When YSeF (Pnma, no. 62) is calculated with HSEsol, the theoretical widest gap near the Fermi level is 3.302 eV and the theoretical gap between filled and empty levels is 3.302 eV.
When the (10-10) surface of Fe2Co3Ge (P-3m1) (13.8 Å film) is calculated with GGA-PBEsol, the magnetic moment is 1.61 μB per atom.
When the neutral V$_{\mathrm{Te}}$ defect (site 3 of 4) in Hf$_{3}$Zr$_{2}$S$_{6}$Te$_{4}$ (P1, no. 1) (30-atom host supercell) is calculated with HSE03, the density of states within about 0.4 eV of the Fermi level is 0.344 states/eV per atom.
When Sc$_{6}$Cd$_{5}$Si (Cmmm, no. 65) is calculated with MACE-MPA-0 (machine-learned potential), the shear modulus (Hill average) is 28.10 GPa, the Young's modulus (Hill average) is 73.56 GPa, the highest zone-centre vibration of the computed cell is 260.3 cm⁻¹, the Poisson's ratio (Hill average) is 0.309, the longitudinal speed of sound in a polycrystal is 4.282 km/s and the transverse speed of sound in a polycrystal is 2.252 km/s.
We ran HSE06 on the neutral V$_{\mathrm{Ta}}$ defect (site 1 of 2) in TaSi$_{2}$C$_{3}$ (Cm, no. 8) (36-atom supercell, elemental reference states) (remark: doubtful: it includes the strain energy of another functional's geometry) and found that its formation energy is 1.88 eV.
When the neutral Lu$_{\mathrm{Ag}}$ defect in LuAg$_{4}$ (C2/m, no. 12) (Ag-rich case, periodic cell with 30 atoms) is calculated with r²SCAN, the formation energy is 1.67 eV.
When a freestanding sheet of SnGeO$_{3}$ (P2$_{1}$/c, no. 14) (2-layer slab) is calculated with rVV10, the ionization energy is 6.25 eV.
We ran optB88-vdW on FeCoSi (P-62m) and found that its density of states within about 0.4 eV of the Fermi level is 0.885 states/eV per atom, its spin polarisation near the Fermi level is -52.96 % and its largest spin moment on one atom is 2.185 μB.
When ZrSnSe$_{4}$ (Pmn2$_{1}$, no. 31) is calculated with rVV10, the formation energy is -0.75 eV per atom.
We ran LDA on a (100) slab of RbMnP (P4/nmm, no. 129) (t$_{film}$ = 13.4 Å) and found that its density of states within about 0.2 eV of the Fermi level is 0.761 states/eV per atom, its spin polarisation near the Fermi level is -34.22 % and its largest spin moment on one atom is 2.696 μB.
We ran r²SCAN on a (100) slab of Y$_{3}$GaSi$_{3}$ (Imm2, no. 44) (t$_{film}$ = 9.7 Å) and found that its surface energy is 1.24 J/m².
We ran HSE06 on a (010) slab of Ag$_{5}$Al (Cmmm, no. 65) (t$_{film}$ = 6.0 Å) (remark: doubtful) and found that its work function is 4.23 eV.
When FeCo$_{2}$Ga (P4/mmm, no. 123) is calculated with LDA, the density of states within about 0.4 eV of the Fermi level is 0.764 states/eV per atom, the spin polarisation near the Fermi level is -28.12 % and the largest spin moment on one atom is 2.578 μB.
When a (110) slab of GeTe$_{2}$ (I-42d, no. 122) (t$_{film}$ = 16.4 Å) is calculated with HSE06, the electron affinity is 4.73 eV.
We ran PET-OMAD-S (machine-learned potential) on RbCdBiBr$_{2}$Cl$_{4}$ (C2, no. 5) and found that its bulk modulus is 13 GPa.
When the Cu$_{\mathrm{Si}}$ defect in SrRhGeSi$_{2}$ (I4mm, no. 107) (sublattice concentration 1/10) is calculated with HSE06, the density of states within about 0.4 eV of the Fermi level is 0.319 states/eV per atom.
When Mg$_{4}$La$_{5}$Ag (P4/mmm, no. 123) is calculated with r²SCAN, the lattice constant a is 3.957 Å and the lattice constant c is 19.58 Å.
We ran PBEsol+DMFT on H substituting for N (site 2 of 3) in Nb4VN5 (P-6m2) (1 in 20) and found that its largest lasting moment of a d shell in the paramagnet is 0.116 μB and its largest instantaneous moment of a d shell is 1.686 μB.
When a neutral N vacancy (site 3 of 8) in Zn3Al2Sn3N8 (Pm) (32-atom cell) is calculated with GGA-PBEsol, the density of states within about 0.4 eV of the Fermi level is 0.145 states/eV per atom.
We ran BEEF-vdW on a (11-20) slab of Ga$_{2}$AlBAs$_{4}$ (R3m, no. 160) (t$_{film}$ = 3.9 Å) and found that its electron affinity is 3.94 eV.
When a (100) slab of Hf$_{2}$Ge (I4/mcm, no. 140) (t$_{film}$ = 13.1 Å) is calculated with HSE06, the theoretical band gap is 0.00 eV. Measurements on bulk Hf2Ge (I4/mcm) find a band gap of 0 eV (metallic, no gap).
When a (111) slab of Cs$_{2}$ThCl$_{6}$ (Fm-3m, no. 225) (t$_{film}$ = 6.2 Å) is calculated with HSEsol (remark: doubtful: it includes the strain energy of another functional's geometry), the surface energy is 0.04 J/m².
When Hf$_{2}$Fe$_{3}$Pt (P6$_{3}$/mmc, no. 194) is calculated with PBEsol+DMFT, the largest lasting moment of a d shell in the paramagnet is 0.752 μB and the largest instantaneous moment of a d shell is 1.958 μB.
We ran SevenNet-l3i5 (machine-learned potential) on the neutral V$_{\mathrm{Mg}}$ defect (site 2 of 2) in Mg$_{2}$Sc$_{3}$GaO$_{8}$ (Cm, no. 8) (28-atom supercell, elemental reference states) and found that its formation energy is 8.09 eV.
We ran LDA on Ta substituting for Nb (site 2 of 6) in Nb6WCN6 (P3m1) (16.7% Ta) and found that its density of states within about 0.4 eV of the Fermi level is 0.161 states/eV per atom.
When 3R-AgAlO$_{2}$ is calculated with HSE06, the theoretical widest gap near the Fermi level is 2.834 eV and the theoretical gap between filled and empty levels is 2.834 eV. In experiments on AgAlO2 (R-3m), the optical gap is 3.6 eV (powder, diffuse reflectance).
When the Ga$_{\mathrm{Hg}}$ defect (site 2 of 3) in Hg$_{3}$Zn$_{3}$Se$_{2}$Te$_{4}$ (Pmm2, no. 25) (sublattice concentration 1/6) is calculated with r²SCAN, the theoretical gap between filled and empty levels is 0.000 eV.
When Ti8SnGeN4O2 (Imm2) is calculated with OFR2, the theoretical band gap is 0.00 eV.
When a (10-10) slab of HfZr$_{2}$Ru$_{3}$ (P-3m1, no. 164) (t$_{film}$ = 3.9 Å) is calculated with HSE06, the density of states within about 0.2 eV of the Fermi level is 0.650 states/eV per atom.
We ran vdW-DF2 on Y2RuF2 (I4/mmm) (remark: doubtful: it includes the strain energy of another functional's geometry) and found that its formation energy is -2.54 eV per atom.
When CsNaPtAs2 (Cmcm) is calculated with PET-OMat-S+D3(BJ) (machine-learned potential) (remark: doubtful: it relaxed to a cell whose proportions differ from the given one's by over 8%), the lowest optical phonon at the zone centre (negative if imaginary) is 60.21 cm⁻¹.
When a (001) slab of Sc$_{4}$FeTe (C2/c, no. 15) (t$_{film}$ = 5.1 Å) is calculated with r²SCAN+rVV10, the work function is 3.26 eV.